Calculated properties

tetragonal BiOBr [P4/nmm] | DFT (LDA) | mean atomic volume: 19.8 Å3/atom [expt.: volume = 20.64 Å³/atom (diffraction)]
V2RhPd2Ga [P-3m1, trigonal] | DFT-PBE | mean atomic volume: 14.6 Å3/atom
HfZr2NbO8 [R-3m, rhombohedral], at 5 gigapascals | PET-OMat-S (machine-learned potential) | mean atomic volume: 10.8 Å3/atom
TiSiC2 [R3m, rhombohedral], uniaxially strained by +1.6% along [11-20] | DFT-PBEsol | mean atomic volume: 11.7 Å3/atom
CdPbO2 [P4mm, tetragonal] | rev-vdW-DF2 | mean atomic volume: 17.8 Å3/atom
CuSn4AuBi4 [C2, monoclinic], biaxial ε∥ = +1.6%, (001) plane | DFT-PBE | mean atomic volume: 28.4 Å3/atom
Cu5Co3 [P-6m2, hexagonal] | DFT-PBE | mean atomic volume: 12.6 Å3/atom
Li4AlTaO6 [Amm2, orthorhombic], biaxial ε∥ = +3%, (100) plane | DFT-PBEsol | mean atomic volume: 11.0 Å3/atom
hexagonal close-packed zirconium | EAM (force field) | mean atomic volume: 23.2 Å3/atom [expt.: volume = 23.28 Å³/atom (diffraction)]
YScAlN3 [Imm2, orthorhombic] | MACE-MPA-0 (machine-learned potential) | mean atomic volume: 11.7 Å3/atom
cadmium chromium sulfide thiospinel, biaxial ε∥ = -0.5%, (001) plane | DFT (r2SCAN) | mean atomic volume: 19.3 Å3/atom [expt.: unstrained CdCr2S4 (Fd-3m): volume = 19.05 Å³/atom (diffraction)]
TiPtSi [Pnma, orthorhombic], biaxial ε∥ = -3%, (001) plane | PET-MAD-S 1.6 (machine-learned potential) | mean atomic volume: 14.3 Å3/atom
Ge5Si2C [P3m1, trigonal], uniaxially strained by -3% along [11-20] | MACE-MPA-0 (machine-learned potential) | mean atomic volume: 19.6 Å3/atom
Ti8BiO7 [Cmmm] | MACE-MPA-0 (machine-learned potential) | mean atomic volume: 12.7 Å3/atom
rock-salt tin(II) telluride [Fm-3m, cubic] | DFT (LDA) | mean atomic volume: 30.5 Å3/atom [expt.: volume = 31.55 Å³/atom (diffraction)]
Cd3Mg4O7 [Imm2, orthorhombic], uniaxially strained by +1% along [010] | DFT (r2SCAN) | mean atomic volume: 13.6 Å3/atom
HfZrTi2N4 [R3m], +3% biaxial strain in the (0001) plane | PET-OMAD-S (machine-learned potential) | mean atomic volume: 10.8 Å3/atom
Cu8SbAs3 [Amm2, orthorhombic] | MACE-MPA-0 (machine-learned potential) | mean atomic volume: 15.0 Å3/atom
cubic barium stannate [Pm-3m, cubic], uniaxially strained by -0.5% along [001] | PBE+SOC | mean atomic volume: 14.6 Å3/atom [expt.: unstrained BaSnO3 (Pm-3m): volume = 13.87 Å³/atom (diffraction)]
alpha-beryllium chloride | DFT (LDA) | mean atomic volume: 20.2 Å3/atom [expt.: volume = 22.58 Å³/atom (diffraction)]
ZrTaC2 [P4/mmm] | optB86b-vdW | mean atomic volume: 11.9 Å3/atom
TaVO5 [Pm, monoclinic] | DFT-PBE | mean atomic volume: 12.9 Å3/atom [expt.: TaVO5 (Pnma): volume = 16.19 Å³/atom (diffraction)]
GeTa2C2Sn [P3m1, trigonal], biaxial ε∥ = +1%, (0001) plane | MACE-MPA-0 (machine-learned potential) | mean atomic volume: 17.0 Å3/atom
titanium dioxide [Pnma, orthorhombic] | DFT-PBE | mean atomic volume: 17.0 Å3/atom [expt.: TiO2 (P42/mnm): volume = 10.39 Å³/atom (300 K, diffraction)]